First-principles data

When 2H-CuCrO2 (up-up-down-down spin configuration) is calculated with HSE06, the largest atomic spin magnetic moment is 2.894 μ_B. In the lab, CuCrO2 (R-3m) shows an ordered moment of 2.8 μB (for Cr, give or take 0.2, the largest moment of an elliptical helix, at 5 K, by neutron diffraction, on a single crystal).
We ran PBEsol on Co3PtCu2 (space group Amm2) and found that its density of states within about 0.2 eV of the Fermi energy is 1.029 states/eV per atom, its spin polarization near the Fermi level is -67.00 % and its largest atomic spin magnetic moment is 1.782 μ_B.
We ran r2SCAN on MgCuZn2Se4 (space group I-42m) and found that its E_f is -0.8 eV atom⁻¹.
When BClBrI (space group P21/m) (+1% biaxial strain in the (010) plane) is calculated with GW (G₀W₀@HSE06), the computed Eg is 6.7 eV.
We ran r2SCAN on Ca3PtPd8 (space group R-3m) and found that its mean atomic volume is 18 A^3/atom.
We ran rVV10 on UBiTe (space group P4/nmm) (+3% biaxial strain in the (001) plane, other dimensions held) and found that its computed Eg is 0.0 eV.
When WO3 (space group P4/nmm) (under +1.5% shear between [001] and [100]) is calculated with HSE06 (remark: doubtful: two programs disagree under PBEsol), the ⟨dNN⟩ is 1.816 Å, the shortest W–neighbor distance in the first coordination shell is 1.740 Å and the longest W–neighbour distance in the first coordination sphere is 2.215 Å.
We ran LDA+U on Cu2VSeS3 (space group Cm) and found that its density of states within about 0.2 eV of the Fermi energy is 0.643 states/eV per atom.
We ran HSE06 on CuAuSn (space group I4/mmm) (+3% biaxial strain in the (001) plane) (remark: doubtful) and found that its energy difference ΔE with respect to the unstrained lattice is 14.50 meV/atom.
We ran PET-OMat-S+D3(BJ) (machine-learned potential) on C6H12 (space group P2_1/c) (1 GPa) and found that its mean atomic volume is 7 A^3/atom. As measured, C6H12 (P21/c) at ambient pressure has a volume of 8.02 Å³/atom (110 K, diffraction).
When PbTiAs2O8 (space group C2/m) ((010)-plane biaxial strain: +1.5%) is calculated with GLLB-SC, the computed Eg is 4.4 eV.
We ran HSE06+D3(BJ) on α-NO2 and found that its computed Eg is 4.4 eV.
When FeCuSi (space group P63/mmc) is calculated with rev-vdW-DF2 (remark: not the ground state), the total magnetic moment per atom is 0.4 μB/atom.
When MnPd (space group P4/mmm) (+3% biaxial strain in the (001) plane) is calculated with EV93 (remark: not the ground state), the density of states within about 0.2 eV of the Fermi energy is 0.472 states/eV per atom, the Fermi velocity averaged over the Fermi surface is 5.963 10⁵ m/s, the spin polarization near the Fermi level is -41.06 % and the largest atomic spin magnetic moment is 3.966 μ_B. In the lab, unstrained MnPd (CuAuI type, P4/mmm) shows an ordered moment of 4.4 μB (for Mn, 298 K, neutron diffraction).
When CuFeBr2I2 (space group P1) (+1% biaxial strain in the (010) plane) is calculated with PBEsol, the computed Eg is 0.4 eV.
When Co3Bi (space group I4/mmm) is calculated with PBEsol, the E_f is 0.4 eV atom⁻¹.
We ran rSCAN on WPd2NiGe2 (space group P-4m2) (at 12 GPa) and found that its density of states within about 0.2 eV of the Fermi energy is 0.935 states/eV per atom.
We ran HSE06 on Hg2Zn3Se2STe2 (space group P1) (Cm order with 54% unlike pairs) and found that its computed Eg is 0.9 eV.
We ran LDA on Ga2AlN2Sb (space group P63mc) (remark: doubtful) and found that its density of states within about 0.4 eV of the Fermi energy is 0.197 states/eV per atom.
We ran PBEsol on CeCoSi (space group P4/nmm) (under uniaxial strain of +1.5% in the [001] direction, other dimensions fixed) and found that its total magnetic moment per atom is 0.4 μB/atom.
When CaAg2CuF8 (space group I-4) (on the lattice of BaAg2CuF8) is calculated with LDA, the density of states within about 0.4 eV of the Fermi energy is 0.443 states/eV per atom and the largest atomic spin magnetic moment is 0.000 μ_B.
We ran r2SCAN on FeNi5Au2N2 (space group I4/mmm) and found that its density of states within about 0.2 eV of the Fermi energy is 0.744 states/eV per atom, its spin polarization near the Fermi level is -38.76 % and its largest atomic spin magnetic moment is 3.067 μ_B.
When HfCu4Zn (space group F-43m) (uniaxial strain ∥ [110]: -1.5%) is calculated with PBEsol, the mean atomic volume is 13 A^3/atom.
When CoPdNi (space group Imm2) is calculated with EAM (force field), the wavenumber of the lowest-lying optical phonon at the Brillouin zone centre (negative if imaginary) is 139.8 cm⁻¹.
We ran HSE06 on stannite-type Cu2ZnSiTe4 (uniaxial strain ∥ [110]: +1.5%) and found that its computed Eg is 1.0 eV. In the lab, unstrained Cu2ZnSiTe4 (tetragonal, I-42m) shows a band gap of 1.47 eV.
We ran PBEsol on cubic perovskite TlNiF3 ((110)-plane biaxial strain: -1%) and found that its total magnetic moment per atom is 0.0 μB/atom. When unstrained TlNiF3 (6H, P63/mmc) is measured, the saturation moment per atom is 0.084 μB (77 K).
We ran r2SCAN on Pb2Cd2SnSe5 (space group P-1) (at 4 GPa) and found that its a is 7.169 Å, its length of lattice vector b is 8.224 Å, its unit-cell edge length c is 9.244 Å, its calculated density is 7.697 g/cm^3, its ⟨dNN⟩ is 2.842 Å and its shortest Sn–neighbor distance in the first coordination shell is 2.872 Å.
When CrRu2Rh6 (space group C2/m) (-1.2% biaxial strain in the (001) plane) is calculated with HSE06, the density of states within about 0.2 eV of the Fermi energy is 0.737 states/eV per atom, the energy difference ΔE with respect to the unstrained lattice is 7.677 meV/atom and the average in-plane stress (σxx + σyy)/2 (tensile > 0) is -8.116 GPa.
We ran optB88-vdW on SrCaPd2Ga4Si2 (space group C2) and found that its density of states within about 0.2 eV of the Fermi energy is 0.293 states/eV per atom.
We ran HLE17 on MoSe2 (space group P4_2/mnm) and found that its density of states within about 0.2 eV of the Fermi energy is 0.820 states/eV per atom.
We ran MACE-MPA-0 (machine-learned potential) on PuAl3 (space group Pm-3m) ((001)-plane biaxial strain: +4.5%) and found that its maximum zone-centre vibrational frequency of the computational cell is 219.7 cm⁻¹, its energy difference ΔE with respect to the unstrained lattice is 33.76 meV/atom and its average in-plane stress (σxx + σyy)/2 (tensile > 0) is 5.559 GPa.
We ran PBEsol on Mg2NiAl (space group P6_3/mmc) (uniaxial strain ∥ [1-100]: -0.75%) and found that its computed Eg is 0.0 eV.